Calculated properties

Within rev-vdW-DF2, Sn4Ta4C5Ge3 (P3m1) (remark: doubtful) is found to have a lattice constant c of 28.95 Å.
Within MACE-MPA-0+D3(BJ) (machine-learned potential), CaZnO2 (R3m) is found to have a formation energy of -2.22 eV per atom.
Within r²SCAN, ordered Mg0.5Zn0.5 (Pm-3m) (constrained to the AgZn lattice) is found to have a mean distance to the nearest neighbour of 2.724 Å and a mean distance from the Mg site to its 8 nearest neighbours of 2.724 Å.
Within GGA-PBE, HfNbC2 (P4/mmm) is found to have a bulk modulus of 271 GPa.
IrPtGeSi (Pm) (+1.5% (001) biaxial strain) was studied in GGA-PBE, where its longest distance from Si to its first shell of neighbours equals 2.963 Å and its strain normal to the (001) plane equals -1.441 %.
La2WO6 (P212121) was studied in r²SCAN, where its volume equals 14.9 Å³ per atom. As measured, La2WO6 (Pmn21) has a volume of 15.04 Å³/atom (298 K, diffraction).
Within PBE+D3(BJ), ordered Sn0.25Si0.75C (P3m1) (+3% biaxial strain parallel to (0001), zero out-of-plane strain) is found to have a theoretical smallest direct gap of 2.766 eV.
Within r²SCAN, MgCd2HgS4 (P1) (P1 ordering, 67% unlike pairs) (remark: doubtful: it includes the strain energy of another functional's geometry) is found to have a formation energy of -0.85 eV per atom.